TiCoAgAl (#99) / DFT-PBEsol / formation energy per atom: -0.3 eV/atom
SrZn2Ge2 (I4/mmm), at 0.5 GPa / BLYP / mean atomic volume: 23 Å3/atom
InBN₂ (#156) / DFT (LDA) / formation energy per atom: -0.1 eV/atom
Ga₅AlAs₆ (#157) / HSE06@PBE / calculated band gap: 1.4 eV
ordered AlP₀.₂₅As₀.₇₅ (#8), biaxially strained by -2.25% in the (001) plane, cell otherwise fixed / DFT-PBEsol / calculated direct band gap: 1.701 eV
zinc-blende HgS, fixed CdS cell / DFT-PBEsol / polycrystalline longitudinal elastic wave velocity vl: 3.361 km s⁻¹ / S-wave velocity of the polycrystalline material: 1.341 km s⁻¹ / Debye temperature (elastic): 155.1 K; vs measured: unstrained HgS (cinnabar, P3121): longitudinal speed of sound = 2.4 km/s, transverse speed of sound = 1.27 km/s; unstrained HgS (phase not stated): Debye temperature = 152 K (calorimetric, extrapolated to 0 K)
NaLiNb2O6 (Cmmm) / DFT-PBE / calculated direct band gap: 2.099 eV
Pd₂TeSeS₂ (#4) / DFT (LDA) / density of states within about 0.4 eV of the Fermi energy: 0.188 states/eV per atom
Nb₈CN₇ (#12), uniaxially strained by +0.5% along [100] / DFT-PBEsol / mean atomic volume: 11 Å3/atom
SnSeN₂S (#119), uniaxially strained by +1% along [110] / PET-MAD-S 1.6 (machine-learned potential) / strain energy per atom: 0.486 meV per atom / uniaxial tensile stress (negative in compression): 1.213 GPa
hexagonal diamond Sn / DFT (LDA) / lowest zone-center optical phonon frequency (negative if imaginary): 29.09 cm-1
Na₆ZnSb₂ (#12) / PET-MAD-S 1.6 (machine-learned potential) / mean atomic volume: 28 Å3/atom
Au₄Al₅Zn₃ (#111) / DFT-PBE / density of states within about 0.4 eV of the Fermi energy: 0.345 states/eV per atom
Ni₃Au (#166), strained +2.25% in shear between [11̄00] and [112̄0] / DFT-PBEsol / total magnetic moment per atom: 0.4 Bohr magnetons per atom; vs measured: unstrained Ni0.75Au0.25 (alloy, Fm-3m): saturation moment per atom = 0.32 μB (quenched solid solution, from saturation magnetisation extrapolated to 0 K)
Sn₂SiGeO₈ (#82) / HSE06@PBE / calculated band gap: 3.4 eV
Ba₂CaSn₃O₉ (#38) / rigid-ion Morse (force field) (remark: doubtful) / mean atomic volume: 14 Å3/atom
MgCoO2 (Pmn21), +1% biaxial strain in the (010) plane / AM05 / largest local magnetic moment (spin contribution): 2.492 μB
Na₂TaNbO₆ (#146), (0001) plane strained biaxially by +2% / DFT-PBE / strain energy per atom: 6.542 meV per atom / direction-averaged in-plane stress σip (positive for tension): 4.275 GPa
ordered Si₀.₅Ge₀.₃₇₅Sn₀.₁₂₅ (#6), (100) plane strained biaxially by +1.5% / DFT-PBE / cell parameter a: 6.602 Å / cell parameter along the b axis: 4.075 Å / unit-cell parameter c: 7.087 Å / crystal density: 3.910 g/cm3 / mean distance to the closest neighbouring atom: 2.452 Å / smallest first-neighbour distance of tin: 2.604 Å
rock-salt InN (#225), (001) plane strained biaxially by -0.75% / DFT-PBEsol / lowest zone-center optical phonon frequency (negative if imaginary): 246.6 cm-1
Cs₂PdC₂ (#164) / DFT-PBE / hole effective mass mh* harmonically averaged over directions: 0.598 m₀
HfSnGe₃SiN₈ (#6) / rSCAN / calculated direct band gap: 1.833 eV
Li2BiSbO4 (Pmma) / mBJ / hole effective mass mh* harmonically averaged over directions: 0.580 m₀
chalcopyrite AgGaS2 (I-42d) / DFT-PBEsol (remark: without LO-TO splitting) / highest phonon wavenumber at q = 0 (without LO–TO splitting): 350 cm-1; vs measured: highest zone-centre phonon = 368.3 cm⁻¹ (E(TO) mode)